Computed values

Q: What does GW (G₀W₀@PBE) give for Ga₃AlN₄ in Pm ((001) in-plane biaxial strain of -1.5%)?
A: The computed smallest direct gap is 3.821 eV.
As measured, Ga3AlN4 (alloy, P63mc) has a band gap of 3.95 eV (film, 106 nm, 300 K, spectroscopic ellipsometry).

Q: What does DFT-PBEsol give for a two-dimensional crystal of AgBr (at the lattice parameters of AgI)?
A: The computed smallest direct gap is 1.869 eV.

Task: estimate the HSE06@PBE result for paraelectric LiNbO₃ in R3̄c (biaxially strained by +1% in the (0001) plane, cell otherwise fixed).
Answer: computed smallest direct gap 4.484 eV
In experiments on unstrained LiNbO3 (R3c), the smallest direct gap is 3.9 eV (single crystal, 298 K, direct transition).

Task: estimate the GW (G₀W₀@PBE) result for HfTiO4 in Pc.
Answer: computed smallest direct gap 4.750 eV

Task: estimate the HSE06@PBE result for CsRb₃H₄ in Pm3̄m (uniaxially strained by +1.5% along [110]).
Answer: computed smallest direct gap 3.358 eV

Q: What does HSE06@PBE give for Hf5SiN8 in I-4?
A: The computed smallest direct gap is 2.720 eV.

Q: What does RPBE give for β-quartz SiO₂?
A: The computed smallest direct gap is 5.770 eV.
Measurements on SiO2 (P42/mnm) find an optical gap of 8.75 eV (single crystal, 290 K, optical absorption threshold).

Q: What does GLLB-SC give for MgZnO₂ in P3m1 ((112̄0) in-plane biaxial strain of +3%)?
A: The computed smallest direct gap is 3.704 eV.
In the lab, MgZnO2 (alloy, P63mc) shows a band gap of 4.5 eV (film).